Within PBE+D3(BJ), Si2CGe (space group #31) is found to have a formation enthalpy of 0.27 eV/atom.
The (11-20) face of Ga2PSb (space group #156) (6.2 Å thick film) was studied in DFT-PBEsol, where its valence band maximum below the vacuum level equals 4.98 eV.
Within vdW-DF-cx, ZnMg5Se6 (space group #65) is found to have a calculated largest spacing between adjacent energy levels near the Fermi level of 0.849 eV and a calculated HOMO-LUMO gap of 0.849 eV.
orthorhombic RuB2 was studied in r²SCAN+rVV10, where its electronic density of states near the Fermi level (within about 0.4 eV) equals 0.228 states/eV per atom.
γ-CuBr (space group #216) was studied in DFT-PBEsol, where its average volume per atom equals 22.1 A^3/atom. Experiment gives it a volume of 23.03 Å³/atom (diffraction).
Within SCAN, Mg on the Al site in wurtzite AlN (space group #186) (on 1 of 18 sublattice sites) is found to have a net spin magnetization integrated over the cell of 0.974 Bohr magnetons and a highest spin moment of any atom of 0.222 Bohr magnetons.
Within vdW-DF-cx, a 2D sheet of YCI (space group #12) (1-layer-thick film) is found to have a vacuum work function of 4.50 eV.
AsSbSTe2 (space group #160) was studied in GLLB-SC, where its calculated VBM–CBM gap equals 0.50 eV.
The (100) face of Al4CuPt (space group #97) (9.1 Å thick film) was studied in DFT-PBE (remark: doubtful: it includes the strain energy of another functional's geometry), where its E_surf equals 1.48 J/m².
Within HSE06@PBE, Y2H6P3F3 (space group P321) is found to have a calculated largest spacing between adjacent energy levels near the Fermi level of 4.212 eV and a calculated HOMO-LUMO gap of 4.212 eV.
The (11-20) face of Al2PAs (space group #160) (5.9 Å thick film) was studied in DFT-r2SCAN, where its electron affinity (EA) equals 5.12 eV.
Within DFT-PBE, the (010) face of AlCuNi (space group #8) (5.5 Å thick film) is found to have an electronic density of states near the Fermi level (within about 0.2 eV) of 0.532 states/eV per atom.
Within DFT-PBE, ZrHf2C3 (space group #164) is found to have an electronic density of states near the Fermi level (within about 0.4 eV) of 0.147 states/eV per atom.
Within HSE06@PBE, the (11-20) face of ZnCd3Se4 (space group #156) (4.2 Å thick film) is found to have a calculated VBM–CBM gap of 3.12 eV.
6R-CaSi2 (space group #166) was studied in DFT-PBE, where its average volume per atom equals 22.0 A^3/atom. As measured, CaSi2 (P-3m1) has a volume of 22.25 Å³/atom (diffraction).
A neutral missing Ga atom (site 1 of 2) in ScGa2N3 (space group #186) (48-atom supercell, referenced to the pure elements) was studied in DFT-PBE, where its defect formation enthalpy ΔH_f equals 6.88 eV.
C on the N site (site 8 of 8) in GeSi5N8 (space group #6) (on 1 of 16 sublattice sites) was studied in DFT-PBE, where its net spin magnetization integrated over the cell equals 1 Bohr magnetons and its highest spin moment of any atom equals 0.378 Bohr magnetons.
The (100) face of Co2GeSi (space group #12) (5.8 Å thick film) was studied in MACE-MPA-0 (machine-learned potential), where its E_surf equals 1.67 J/m².
W substituting for Mo (next to 4 S and 2 Se) in Mo2S3Se (space group P-1) (1 in 8) was studied in DFT-PBEsol, where its calculated largest spacing between adjacent energy levels near the Fermi level equals 0.680 eV and its calculated HOMO-LUMO gap equals 0.680 eV. Experimentally, Mo2S3Se (alloy, P63/mmc) has an optical gap of 1.79 eV (1 layer, photoluminescence).
Within DFT-PBEsol, the (100) face of FeNaAs (space group #129) (5.8 Å thick film) (remark: doubtful) is found to have a vacuum work function of 3.19 eV. As measured, FeNaAs (P4/nmm) has a work function of 2.45 eV (on the (001) face, by laser photoemission, on a cleaved crystal).
Within DFT-r2SCAN, Ca2HfZrS6 (space group Pmc21) (remark: doubtful: it includes the strain energy of another functional's geometry) is found to have a ΔE_mix vs. Pnma CaZrS3 and Pnma CaHfS3 of 0.190 meV atom⁻¹.
Bi on the Ti site in TiMg2GeO6 (space group #146) (on 1 of 4 sublattice sites) was studied in DFT-HSE06, where its calculated largest spacing between adjacent energy levels near the Fermi level equals 1.759 eV, its calculated HOMO-LUMO gap equals 1.375 eV, its net spin magnetization integrated over the cell equals 1 Bohr magnetons and its highest spin moment of any atom equals 0.185 Bohr magnetons.
The (100) face of AlIn2As3 (space group #119) (8.5 Å thick film) was studied in DFT-PBEsol (remark: doubtful: it includes the strain energy of another functional's geometry), where its E_surf equals 0.61 J/m².
Within DFT (LDA), BiMg2Sb3O12 (space group #35) (remark: doubtful: it includes the strain energy of another functional's geometry) is found to have a ΔE_mix vs. P42/mnm MgBi2O6 and P42/mnm MgSb2O6 of 3.698 meV atom⁻¹.
A (010)-oriented film of SnCd2O4 (thickness ~10 Å, Mg replacing the outermost Cd atoms) was studied in DFT-PBEsol, where its valence band maximum below the vacuum level equals 6.57 eV.
The (11-20) face of ReIrLi2O6 (space group #148) (5.1 Å thick film) was studied in DFT-PBE, where its valence band maximum below the vacuum level equals 4.97 eV.
A neutral missing Ge atom (site 2 of 6) in SiGe (space group #8) (supercell of 36 atoms) was studied in DFT (LDA), where its mean outward NN displacement Δr around the defect equals -0.313 Å and its largest atomic shift in the host crystal equals 0.401 Å.
Within PW91, SiSn (space group #160) is found to have an electronic density of states near the Fermi level (within about 0.4 eV) of 0.120 states/eV per atom.
The (001) face of CuAgF4 (space group #14) (8.0 Å thick film) was studied in DFT-PBE, where its vacuum work function equals 6.48 eV.
Within PET-MAD-S 1.6+D3(BJ) (machine-learned potential), BiSbSe3 (space group R3m) is found to have a modulus of rigidity (Hill average) of 20.79 GPa, an aggregate Young's modulus Y (VRH) of 52.40 GPa, an elastic stiffness c11 of 75.50 GPa, an elastic stiffness c12 of 22.33 GPa, an elastic stiffness c13 of 23.23 GPa and an elastic stiffness c33 of 46.93 GPa.
Within PBE+D3, the (11-20) face of AlB2P3 (space group #156) (6.8 Å thick film) is found to have a calculated direct band gap of 0.791 eV.
Within DFT-r2SCAN, WMo (space group Imma) is found to have an electronic density of states near the Fermi level (within about 0.2 eV) of 0.474 states/eV per atom and a mean carrier speed at the Fermi energy of 7.806 10⁵ m/s.